Computed values

We ran GGA-PBEsol on Ti$_{3}$Si (I4/mmm) and found that its phonon-limited resistivity at 300 K is 47.2 μΩ cm.
We ran r²SCAN on ZrTa2Ga4 (I4/mmm) and found that its phonon-limited resistivity at 300 K is 39.3 μΩ cm.
We ran r²SCAN on Ta$_{3}$Ti$_{3}$C$_{4}$Si$_{2}$ (P3m1) and found that its phonon-limited resistivity at 300 K is 28.0 μΩ cm.
When TaSi$_{2}$C$_{3}$ (I-4m2) is calculated with GGA-PBEsol, the phonon-limited resistivity at 300 K is 63.1 μΩ cm.
When Al$_{10}$NbW (P312) is calculated with GGA-PBEsol, the phonon-limited resistivity at 300 K is 22.4 μΩ cm.
We ran GGA-PBEsol on V-phase AlSc$_{2}$Si$_{2}$ and found that its phonon-limited resistivity at 300 K is 26.8 μΩ cm.
When GaAgAu$_{5}$ (P4/mmm) is calculated with GGA-PBEsol, the phonon-limited resistivity at 300 K is 7.0 μΩ cm.
We ran GGA-PBEsol on Zn$_{2}$Ba$_{2}$SiGe (P-6m2) and found that its phonon-limited resistivity at 300 K is 71.5 μΩ cm.
When ZrMoN (P4/nmm) is calculated with r²SCAN, the phonon-limited resistivity at 300 K is 19.4 μΩ cm.
We ran r²SCAN on AuCaBa$_{2}$ (P4/mmm) and found that its phonon-limited resistivity at 300 K is 34.9 μΩ cm.
When AlGa$_{3}$Ba (I4mm) is calculated with r²SCAN, the phonon-limited resistivity at 300 K is 23.2 μΩ cm.
When TiCuAl2 (R3m) is calculated with GGA-PBEsol, the phonon-limited resistivity at 300 K is 19.8 μΩ cm.
Experiment gives OsB2 (orthorhombic, Pmmn) at ambient pressure a resistivity of 36 μΩ cm (ceramic, 300 K, four-probe ac resistivity). We ran GGA-PBEsol on orthorhombic OsB2 (Pmmn) (at 6 GPa) and found that its phonon-limited resistivity at 300 K is 23.6 μΩ cm.
We ran r²SCAN on Al$_{2}$CuAg (Pmm2) and found that its phonon-limited resistivity at 300 K is 7.7 μΩ cm.
When ZrTaIr6 (P4/mmm) is calculated with GGA-PBEsol, the phonon-limited resistivity at 300 K is 8.9 μΩ cm.
When Ru$_{3}$Mo (I4/mmm) is calculated with r²SCAN, the phonon-limited resistivity at 300 K is 14.4 μΩ cm.